DFT (r2SCAN) gives CaNb3O8 in Cm (remark: the magnetic order is undecided) a max. atomic moment of 0.29 μ_B, a μ_0M of 0.07 T and an unsigned degree of spin polarisation at E_F of 18 %.
DFT (r2SCAN) gives Ga₅Mn₂Hf in I4/mmm, No. 139 (remark: the magnetic order is undecided) a max. atomic moment of 3.24 μ_B, a μ_0M of 0.58 T, an unsigned degree of spin polarisation at E_F of 23 % and a magnetic energy difference ΔE = E_other − E_FM (lowest-energy other order) of 2 meV per magnetic atom.
DFT (r2SCAN) predicts that GdBiO3 in R-3 has a max. atomic moment of 6.85 μ_B, a μ_0M of 0.00 T and a magnetic energy difference ΔE = E_other − E_FM (lowest-energy other order) of -3 meV per magnetic atom.
DFT (r2SCAN) gives Pd₂Ti₃ in I4/mmm, No. 139 a max. atomic moment of 0.75 μ_B, a μ_0M of 0.00 T, an unsigned degree of spin polarisation at E_F of 0.00 % and a magnetic energy difference ΔE = E_other − E_FM (lowest-energy other order) of -6 meV per magnetic atom.
In the lab, Ca4IrO6 (R-3c) shows an ordered moment of 0.42 μB (for Ir, taking the moments' arrangement from a calculation, at 4 K, by neutron diffraction, on a powder). hybrid DFT (HSE06) predicts that Ca4IrO6 in R-3c (remark: the magnetic order is undecided) has a max. atomic moment of 0.50 μ_B, a μ_0M of 0.08 T and a magnetic energy difference ΔE = E_other − E_FM (lowest-energy other order) of -1 meV per magnetic atom.
Experimentally, Ni (Fm-3m) has an ordered moment of 0.6 μB (for Ni, reduced to saturation at 0 K) and a saturation magnetisation of 0.61 T (fcc, 290 K). DFT (r2SCAN) predicts that fcc Ni has a max. atomic moment of 0.81 μ_B, a μ_0M of 0.82 T and an unsigned degree of spin polarisation at E_F of 76 %.
DFT (r2SCAN) gives GdMgPd in P-62m (remark: the magnetic order is undecided) a max. atomic moment of 7.19 μ_B, a μ_0M of 1.34 T, an unsigned degree of spin polarisation at E_F of 19 % and a magnetic energy difference ΔE = E_other − E_FM (lowest-energy other order) of 3 meV per magnetic atom.
DFT (r2SCAN) gives TiCoPt in Cmcm a max. atomic moment of 1.39 μ_B, a μ_0M of 0.00 T, an unsigned degree of spin polarisation at E_F of 0.00 % and a magnetic energy difference ΔE = E_other − E_FM (lowest-energy other order) of -5 meV per magnetic atom.